DFT results

Calculations on the (110) surface of ordered Hf$_{0.5}$Zr$_{0.5}$Ga (space group I4$_{1}$md) (6.8 Å thick layer) with LDA yield a computed energy gap of 0.00 eV.

With HSE06, we obtain for a (100) film of CdHgS2 (about 10 Å thick ({110} on the underlying cubic axes), with Se for the outermost S) a computed energy gap of 1.74 eV.

Calculations on Hf$_{7}$Ta (space group Im$\bar{3}$m) with HISS yield a computed energy gap of 0.00 eV.

Calculations on the (110) surface of NaSrAs (space group F-43m) (7.6 Å film) with r2SCAN yield a computed energy gap of 1.01 eV.

With GW (G0W0@r2SCAN), we obtain for ordered SnTe$_{0.25}$S$_{1.75}$ (space group P3m1) a computed energy gap of 1.76 eV.

With MS2, we obtain for Ti3Se (space group Pm-3n) a computed energy gap of 0.00 eV.

With HSE06, we obtain for a slab model of the (110) surface of Ag$_{2}$InY (approximately 10 Å thick, with Cd on the outermost Ag sites) a computed energy gap of 0.00 eV.

With HSE12s, we obtain for a slab model of the (110) surface of AgCuLaY (~8 Å thick) a computed energy gap of 0.00 eV.

Calculations on the (010) surface of BiSe$_{5}$Y$_{6}$ (space group C2/m) (6.1 Å thick layer) with r2SCAN yield a computed energy gap of 0.00 eV.

With PBEsol, we obtain for Hg$_{2}$MgSe$_{2}$Te$_{3}$Zn$_{2}$ (space group P1) a computed energy gap of 0.33 eV.

With HSE06, we obtain for AlGdPd (space group P$\bar{6}$2m) a computed energy gap of 0.00 eV.

With r2SCAN, we obtain for the (100) surface of GeO$_{6}$V$_{2}$ (space group C2/m) (20.6 Å thick layer) a computed energy gap of 0.00 eV.

Calculations on the (010) surface of Sc2Se3 (space group P21/m) (13.3 Å film) with LDA yield a computed energy gap of 1.14 eV. Experiment gives bulk Sc2Se3 (Fddd) a band gap of 2.13 eV.

With PBEsol, we obtain for a slab model of the (0001) surface of CoRh$_{2}$ (roughly 13 Å in thickness, a {111} face of the cubic parent, outermost rhodium substituted with silver) a computed energy gap of 0.00 eV.

With HSE06, we obtain for B$_{3}$Ir$_{2}$ (space group P6$_{3}$/mmc) a computed energy gap of 0.00 eV.

With LDA, we obtain for Ni$_{3}$Sc$_{4}$Sn (space group C2/m) a computed energy gap of 0.00 eV.

With HSE06, we obtain for the (101) surface of Ba2Zn (space group I4/mcm) (13.7 Å film) a computed energy gap of 0.00 eV.

Calculations on the (311) surface of NbRh$_{3}$ (space group Pm$\bar{3}$m) (3.5 Å thick layer) with HSE06 yield a computed energy gap of 0.00 eV.

Calculations on a free-standing 2D crystal of CdI$_{2}$O$_{2}$Pb$_{2}$ (space group C2/m) (1L) with HISS yield a computed energy gap of 3.78 eV.

Calculations on Al$_{5}$LuNi$_{2}$ (space group Immm) with PBEsol+DMFT yield a computed energy gap of 0.00 eV.

With HSE06, we obtain for the (100) surface of SbTeTi (space group Immm) (11.1 Å thick layer) a computed energy gap of 0.00 eV.

With OFR2, we obtain for Br$_{2}$Cl$_{2}$CuIn$_{2}$ (space group I4/mmm) a computed energy gap of 0.00 eV.

With r2SCAN+SOC, we obtain for the (001) surface of GeNbSc (space group P4/nmm) (14.8 Å thick layer) a computed energy gap of 0.00 eV.

Calculations on the (110) surface of ordered Hf$_{0.2}$Zr$_{0.8}$C (space group I4/mmm) (7.0 Å thick layer) with PBEsol yield a computed energy gap of 0.00 eV.

With rVV10, we obtain for NbP$_{2}$Si$_{2}$W (space group P4mm) a computed energy gap of 0.00 eV.

With MS-PBEl, we obtain for the (101) surface of PtSi (space group I4/mcm) (8.0 Å thick layer) a computed energy gap of 0.00 eV. Experimentally, bulk PtSi (B31, Pnma) has a band gap of 0 eV (a metal, no gap).

With PBEsol+DMFT, we obtain for CaO$_{3}$Ru (space group P6$_{3}$22) a computed energy gap of 0.00 eV. In experiments on CaO3Ru (Pnma), the band gap is 0 eV (a metal, no gap).

Calculations on the (110) surface of AlNbNiRu (space group F$\bar{4}$3m) (8.6 Å thick layer) with HISS yield a computed energy gap of 0.00 eV.

Calculations on the (110) surface of Sc4ZrPd5 (space group P4/mmm) (6.8 Å film) with HSE06 yield a computed energy gap of 0.00 eV.

With r2SCAN+rVV10, we obtain for the (100) surface of K$_{3}$O$_{4}$V (space group I$\bar{4}$2m) (13.9 Å thick layer) a computed energy gap of 3.50 eV.

With vdW-DF-cx, we obtain for a (11-20) film of Ca2LaAg2Ge2 (about 11 Å thick (on the ordered crystal's own axes)) a computed energy gap of 0.00 eV.

Calculations on the (010) surface of MnBSi (space group P21/m) (7.1 Å film) with r2SCAN (remark: doubtful) yield a computed energy gap of 0.00 eV.